Calculated properties

| Formula | Symmetry | System | lab value | Theory | Remark | Highest optical phonon frequency at Γ [1/cm] |
|---|---|---|---|---|---|---|
| ordered In₀.₅Ga₀.₅N | Pmc2₁, No. 26 | ε_[010] = +0.75%, uniaxial | - | PBEsol | without LO-TO splitting | 645 |
| δ-CuTi | P4/mmm, No. 123 | - | - | vdW-DF-cx | without LO-TO splitting | 248 |
| B2 ruthenium aluminide | - | (111)-plane biaxial strain: -0.75% | - | PBEsol | without LO-TO splitting | 335 |
| Cs2PdI6 | I4/mmm | +0.5% biaxial strain in the (001) plane | - | PBEsol | without LO-TO splitting | 210 |
| PbGe₇ | P3m1, No. 156 | - | - | PBE | without LO-TO splitting | 256 |
| 3C-SiC | F-43m | +1.5% biaxial strain in the (001) plane, other dimensions held | unstrained SiC (3C (zinc blende), F-43m): highest zone-centre phonon = 797.5 cm⁻¹ (292 K, FTIR reflectance) | GFN1-xTB (tight binding) | without LO-TO splitting | 656 |
| tin monosulfide | P4/nmm, No. 129 | - | - | LDA | without LO-TO splitting | 211 |
| Ni₂Co₂Zr₃Si₅ | Pmm2, No. 25 | - | - | MACE-MPA-0 (machine-learned potential) | without LO-TO splitting | 326 |